Simulation summary

PBE gives ScNbO4 (scandium niobate) in Cmmm a harmonic mean of the directional hole effective masses of 2.172 m0.
r2SCAN+rVV10 gives Si4GeSn3 in P2 (-2% biaxial strain in the (001) plane) an electronic density of states near the Fermi level (within about 0.2 eV) of 0.021 states/eV per atom.
r²SCAN gives Mo5W3N8 in Cm (+1% (001) biaxial strain) an electronic density of states near the Fermi level (within about 0.4 eV) of 0.364 states/eV per atom.
PET-OMAD-S (machine-learned potential) predicts that an atomically thin sheet of HgSiCSe (under an in-plane biaxial strain of +3%) (remark: without LO-TO splitting) has an ω_max(Γ) of 783 cm^-1.
AM05 gives TaZr3C4 in Pm-3m an electronic density of states near the Fermi level (within about 0.2 eV) of 0.213 states/eV per atom.
PBE predicts that Co3Ca2Si4 in Ibam has an enthalpy of formation of -0.51 eV/atom.
MACE-MPA-0 (machine-learned potential) predicts that MgZn2Se3 in P3m1 has an enthalpy of formation of -0.90 eV/atom.
PBE predicts that an atomically thin sheet of MoSe2 (molybdenum diselenide) (under an in-plane biaxial strain of +1%) has a lowest ω_opt(Γ) (< 0 if imaginary) of 160.8 cm^-1.
PBEsol+SOC predicts that SnCuNi2 in F-43m (at a pressure of 3 GPa) has an electronic density of states near the Fermi level (within about 0.2 eV) of 0.547 states/eV per atom and an average vF of 6.211 10⁵ m/s.
PBEsol predicts that NiPdSi2 in P2_1 (uniaxial strain ∥ [001]: -0.75%) (remark: doubtful) has an average transverse strain of 0.267 %.
SevenNet-l3i5 (machine-learned potential) gives LiF (lithium fluoride) a volume per atom of 8.5 Å³/atom. When it is measured, the volume is 8.17 Å³/atom (diffraction).
PBE predicts that Al2ScInN4 in P3m1 (at a pressure of 3 GPa) has a calculated minimum direct band gap of 1.661 eV.
SevenNet-0 (machine-learned potential) gives smithsonite (ZnCO3) in R-3c a volume per atom of 9.8 Å³/atom. Measurements on ZnCO3 (R-3c) find a volume of 9.39 Å³/atom (diffraction).
PBEsol gives ZnMnSSe in R3m a net spin moment of 0.00 μ_B/atom.
PBE gives TiAs (titanium arsenide) in P6_3/mmc an enthalpy of formation of -0.92 eV/atom.
PBEsol predicts that Rb2PtC2 in P-3m1 (remark: doubtful) has a harmonic mean of the directional hole effective masses of 0.422 m0.
GW (G₀W₀@PBE) gives alpha-lithium aluminate in R-3m (at a pressure of 12 GPa) a calculated minimum direct band gap of 9.938 eV.
MS2 gives Ti5C2N3 in R-3m (-2% (0001) biaxial strain) a volume per atom of 9.5 Å³/atom.
PBEsol gives NiCoMn2 in Pmmm (-2% (001) biaxial strain) a volume per atom of 10.3 Å³/atom.
r²SCAN gives SnGe11 in P3m1 (remark: without LO-TO splitting) an ω_max(Γ) of 287 cm^-1.
revTPSS predicts that Ta2Be in I4/mcm has an electronic density of states near the Fermi level (within about 0.2 eV) of 0.688 states/eV per atom.
LDA gives CdHgSTe in P3m1 a volume per atom of 29.0 Å³/atom.
PBE+D3 gives SnCsI2Br perovskite in P4/mmm (uniaxial strain ∥ [100]: +1.5%) (remark: doubtful: the gap is so narrow that the bands may be crossed or inverted) a calculated minimum direct band gap of 0.135 eV. As measured, SnCsI2Br (alloy, Pm-3m) has a band gap of 1.37 eV (film, optical absorption onset).
PBE predicts that ZnSnO3 (zinc metastannate) in R3c (-3.6% (0001) biaxial strain) has an out-of-plane strain ε⊥ for the (0001) orientation of 3.471 %.